Calculated properties

Task: estimate the r2SCAN result for KZnAs (P-6m2).
Answer: calculated minimum direct energy gap 0.82 eV

Task: estimate the HSE06 result for Cu1 La1 P2 Zn1 (P3m1, trigonal).
Answer: calculated minimum direct energy gap 1.32 eV

Q: What does HSE06 give for lead(II) oxide (Pnma, orthorhombic)?
A: The calculated minimum direct energy gap is 2.81 eV.
In the lab, PbO (P4/nmm) shows a smallest direct gap of 2.84 eV (300 K, optical absorption).

Q: What does r2SCAN give for 12R-BaFeO<sub>3</sub>?
A: The calculated minimum direct energy gap is 0.86 eV.

Task: estimate the r2SCAN result for K1 Mg2 P1 S1 (I4mm, tetragonal).
Answer: calculated minimum direct energy gap 2.76 eV

Task: estimate the HSEsol result for Cs2LuBr5 (Pnma).
Answer: calculated minimum direct energy gap 5.31 eV and volumetric mass density 4.66 g/cc

Task: estimate the r²SCAN+U+rVV10 result for As1 Ca2 Cl5 Mn2 (R-3m, rhombohedral).
Answer: calculated minimum direct energy gap 1.73 eV

Q: What does HSE06 give for Co2 I1 O6 (P-31c, trigonal)?
A: The calculated minimum direct energy gap is 3.49 eV.

Q: What does HSEsol give for Ag2 S1 Se2 Te1 (P2<sub>1</sub>/c, monoclinic)?
A: The calculated minimum direct energy gap is 1.28 eV, the calculated electronic band gap E<sub>g</sub> with SOC included is 1.21 eV, the volumetric mass density is 6.21 g/cc and the energy above the lowest-energy combination of other phases is 37 meV/atom.

Task: estimate the HSE06 result for ordered Mg<sub>0.5</sub>Zn<sub>0.5</sub>Te (I-42d, tetragonal).
Answer: calculated minimum direct energy gap 2.72 eV

Q: What does HSE06 give for Cs1 F7 Sr1 Th1 (Imm2, orthorhombic)?
A: The calculated minimum direct energy gap is 8.27 eV and the volumetric mass density is 4.86 g/cc.

Task: estimate the HSEsol result for La1 Se2 Tl1 (Pmmn, orthorhombic).
Answer: calculated minimum direct energy gap 2.24 eV, volumetric mass density 6.75 g/cc and energy above the lowest-energy combination of other phases 39 meV/atom

Q: What does r²SCANh give for Hg1 K2 N4 O12 (P-42<sub>1</sub>c, tetragonal) (spin polarisation off)?
A: The calculated minimum direct energy gap is 4.72 eV and the volumetric mass density is 2.64 g/cc.

Q: What does HSE06 give for NaBeAlP2 (P21/m)?
A: The calculated minimum direct energy gap is 2.10 eV, the volumetric mass density is 2.26 g/cc and the energy above the lowest-energy combination of other phases is 8 meV/atom.

Q: What does HSE06 give for CsAlO2 (Fd-3m)?
A: The calculated minimum direct energy gap is 6.23 eV.

Task: estimate the HSE06+D3 result for S1 Se2 Sn1 Ti1 (Pnma, orthorhombic).
Answer: calculated minimum direct energy gap 0.71 eV, volumetric mass density 5.32 g/cc and energy above the lowest-energy combination of other phases 52 meV/atom

Task: estimate the HSE06 result for zinc cyanamide (Fdd2, orthorhombic).
Answer: calculated minimum direct energy gap 5.86 eV

Task: estimate the HSE06 result for CsCuZrS3 (Cmcm).
Answer: calculated minimum direct energy gap 1.50 eV
When it is measured, the band gap is 1.42 eV (diffuse reflectance).

Task: estimate the r²SCAN+rVV10 result for Br4 S1 Tl6 (P4/mnc, tetragonal).
Answer: calculated minimum direct energy gap 1.81 eV

Q: What does r2SCAN give for Co2 H1 Na1 O4 (P-3m1, trigonal)?
A: The calculated minimum direct energy gap is 1.85 eV.

Q: What does HSE06 give for Mg5CdP2N2 (P4/mmm)?
A: The calculated minimum direct energy gap is 1.99 eV.

Task: estimate the r²SCAN+rVV10 result for technetium tetrachloride (P2/c, monoclinic).
Answer: calculated minimum direct energy gap 1.54 eV

Q: What does PBE give for ordered AgTe<sub>0.5</sub>S<sub>0.5</sub> (Pca2<sub>1</sub>, orthorhombic)?
A: The calculated minimum direct energy gap is 0.66 eV.

Task: estimate the HSE06 result for Rb1 S1 (P3<sub>1</sub>21, trigonal).
Answer: calculated minimum direct energy gap 3.11 eV

Task: estimate the HSE06 result for Al1 Li2 O4 Y1 (I-42m, tetragonal).
Answer: calculated minimum direct energy gap 7.11 eV

Q: What does HSE06 give for potassium nickel trichloride (Pm-3m, cubic)?
A: The calculated minimum direct energy gap is 3.54 eV.

Q: What does HSE06 give for Hf1 O4 Rb1 Sc1 (P2<sub>1</sub>/m, monoclinic)?
A: The calculated minimum direct energy gap is 5.78 eV, the volumetric mass density is 5.22 g/cc and the energy above the lowest-energy combination of other phases is -13 meV/atom.

Task: estimate the r²SCAN+U+rVV10 result for Cl6 Co1 Ni1 Tl2 (P2/m, monoclinic).
Answer: calculated minimum direct energy gap 3.18 eV

Task: estimate the HSE06 result for BaAgF4 (I4/mcm).
Answer: calculated minimum direct energy gap 3.19 eV

Task: estimate the r²SCAN+U result for monoclinic lanthanum nickel manganite.
Answer: calculated minimum direct energy gap 2.36 eV

Task: estimate the HSE06 result for F6 K1 Rb2 Sc1 (R3, rhombohedral).
Answer: calculated minimum direct energy gap 8.60 eV

Task: estimate the HSE06 result for Al1 Ca1 Lu1 O4 (I4mm, tetragonal).
Answer: calculated minimum direct energy gap 6.15 eV